- BiMgO3 (R3): r2SCANh calculated VBM–CBM gap 2.12 eV
- rhombohedral ScBr3 (scandium tribromide) (#167): G0W0 with spin-orbit coupling calculated VBM–CBM gap 4.58 eV; vs observed: ScBr3 (R-3): optical gap 3.5 eV (p to d band edge, approximate, optical absorption)
- orthorhombic MgSb2S4 (#62): r2SCAN+rVV10 calculated VBM–CBM gap 1.56 eV
- Na2Pt (Pn-3m): HSE06 calculated VBM–CBM gap 1.44 eV
- orthorhombic Cu2BeSiSe4 (#31): HSE06 calculated VBM–CBM gap 1.86 eV
- Rh2O3 (Ia-3): HSE06 calculated VBM–CBM gap 1.92 eV; vs observed: Rh2O3 (I, R-3c): band gap 1.4 eV
- hexagonal ScAs (scandium arsenide) (#194): HSEsol calculated VBM–CBM gap 0.00 eV; vs observed: ScAs (Fm-3m): band gap 0 eV (metallic, no gap)
- tetragonal SnGeSe4 (#82): r2SCAN+rVV10 calculated VBM–CBM gap 1.70 eV
- antifluorite lithia: DD-r2SCANH calculated VBM–CBM gap 8.83 eV; vs observed: band gap 8.0 eV (single crystal)
- CsScHf7O16 (P1): r2SCAN0 calculated VBM–CBM gap 7.36 eV
- BeB2CN4 (Pmmn): HSE06 calculated VBM–CBM gap 3.87 eV
- triclinic Tl2PdAs4Se6S2 (#2): HSE06 calculated VBM–CBM gap 1.45 eV